| Compound | Symmetry | System | Functional | Remark | Result | observed |
|---|---|---|---|---|---|---|
| Al2Co | #139 | - | LDA | - | volume 12.3 Å³/atom | - |
| Ga2Sc3N5 | R3m | on the lattice of Ga2Al3N5 | GGA-PBEsol | - | lowest optical phonon at the zone centre (negative if imaginary) -52.40 cm⁻¹; mean electronic relative permittivity 6.745; long-wavelength refractive index (mean over directions) 2.597; birefringence (extraordinary less ordinary index) -0.040 | - |
| hcp Ni | P63/mmc | - | HSE | doubtful: the cell isn't fully relaxed | volume 10.9 Å³/atom | Ni (Fm-3m): volume = 10.94 Å³/atom (293 K, diffraction) |
| Cs2Mg2PSb | #99 | - | GGA-PBEsol | - | mean electron effective mass 0.35 m_e | - |
| BaSrMgP2 | Cm | - | GGA-PBEsol | - | longitudinal speed of sound in a polycrystal 4.628 km/s; transverse speed of sound in a polycrystal 2.678 km/s; elastic Debye temperature 291.9 K | - |
| Ga4Se7Sr | #15 | - | vdW-DF2 | - | theoretical band gap 0.25 eV | - |
| Cl2I2PbSn | #2 | - | HLE17 | doubtful | hole mass (harmonic mean over directions) 3.297 m_e | - |
| cubic Cu3N | - | - | r²SCAN+rVV10 | - | volume 13.4 Å³/atom | volume = 13.87 Å³/atom (diffraction) |
| F4In2Sr | #139 | - | r²SCAN+rVV10 | - | formation energy -2.90 eV/atom | - |
| HfPd5 | #65 | - | r²SCAN | - | density 12.64 g/cm³; mean distance to the nearest neighbour 2.773 Å; lattice constant a 3.997 Å; lattice constant b 11.70 Å; lattice constant c 3.991 Å; mean distance from the Hf site to its 12 nearest neighbours 2.793 Å | - |
| Si2Ta3Ti | #42 | - | BEEF-vdW | - | volume 16.0 Å³/atom | - |
| Cl2Se2Th | #12 | - | rVV10 | - | formation energy -1.72 eV/atom | - |
| Mo2IrRu5Al4 | I4/mmm | - | GGA-PBEsol | - | density of states within about 0.4 eV of the Fermi level 0.479 states/eV per atom; shear modulus (Hill average) 128.1 GPa; Young's modulus (Hill average) 328.7 GPa; highest zone-centre vibration of the computed cell 392.3 cm⁻¹; energy of mixing from MoIr3Al2 and MoRu3Al2 in the P4/mmm structure -23.28 meV/atom; Poisson's ratio (Hill average) 0.282 | - |
| HfO3Sn | #11 | - | r²SCAN | - | density 8.016 g/cm³; mean distance to the nearest neighbour 2.126 Å; lattice constant a 5.379 Å; lattice constant b 3.388 Å; lattice constant c 8.072 Å; β of the conventional cell 103.5 ° | - |
| Ga | R-3m | - | GGA-PBEsol | - | volume 21.5 Å³/atom | Ga (Cmcm): volume = 18.63 Å³/atom (220 K, diffraction) |
| BaO6Sb2 | #12 | - | HSE | - | theoretical band gap 3.61 eV | - |
| kesterite AgCuSe4SnZn | - | - | r²SCAN | - | lattice constant a 5.835 Å; lattice constant c 11.59 Å; density 5.651 g/cm³; mean distance to the nearest neighbour 2.476 Å | - |
| AgTlGeBr6 | P312 | - | BLYP | - | formation energy -0.64 eV/atom | - |
| TiRu7 | Fm-3m | - | MACE-MPA-0 (machine-learned potential) | - | longitudinal speed of sound in a polycrystal 6.477 km/s; transverse speed of sound in a polycrystal 3.574 km/s; elastic Debye temperature 490.0 K | - |
| AsKP2Zn4 | #123 | - | r²SCAN | - | formation energy -0.38 eV/atom | - |
| C3NbSiW | #156 | biaxial ε∥ = +0.8%, (10-10) plane | r²SCAN+SOC | - | density of states within about 0.2 eV of the Fermi level 0.407 states/eV per atom; energy relative to the unstrained cell 2.236 meV/atom; mean in-plane stress, positive in tension 3.592 GPa | - |
| In4PAs2Sb | P-4m2 | - | MS1 | - | volume 29.6 Å³/atom | - |
| RbC | Immm | - | WC | - | volume 29.3 Å³/atom | - |
| La2SrZn3 | #123 | - | PET-MAD-S 1.6 (machine-learned potential) | - | formation energy -0.28 eV/atom | - |
| InLiS2 | #115 | - | GGA-PBEsol | - | lowest optical phonon at the zone centre (negative if imaginary) 92.14 cm⁻¹ | - |
| Mg3Ru | #194 | - | GGA-PBEsol | - | phonon-limited resistivity at 300 K 30.6 μΩ cm | - |
| Lu6O12Ta | #148 | - | GGA-PBEsol | doubtful: the average over energy may be far from the value at the Fermi level itself, and can even change the other way | density of states within about 0.4 eV of the Fermi level 0.493 states/eV per atom | - |
| O8P2SrTi | #12 | - | PET-OMat-S (machine-learned potential) | - | volume 13.5 Å³/atom | O8P2SrTi (C2/c): volume = 12.90 Å³/atom (293 K, diffraction) |
| chalcopyrite AgInS2 | - | - | r²SCAN | - | lattice constant a 5.897 Å; lattice constant c 11.33 Å; density 4.836 g/cm³; mean distance to the nearest neighbour 2.501 Å | a = 5.82 Å (chalcopyrite, 300 K), density = 4.97 g/cm³ (chalcopyrite) |
| AsPtRh | #216 | - | vdW-DF3-opt1 | - | lowest optical phonon at the zone centre (negative if imaginary) 160.5 cm⁻¹ | - |
| MgZn5Se6 | P3m1 | - | r²SCAN | - | lattice constant a 4.030 Å; lattice constant c 19.90 Å; density 4.895 g/cm³; mean distance to the nearest neighbour 2.463 Å | - |
| BGa3P4 | #115 | biaxially strained by +2.25% in the (001) plane, cell otherwise fixed | GFN1-xTB (tight binding) | - | lowest optical phonon at the zone centre (negative if imaginary) 73.24 cm⁻¹ | - |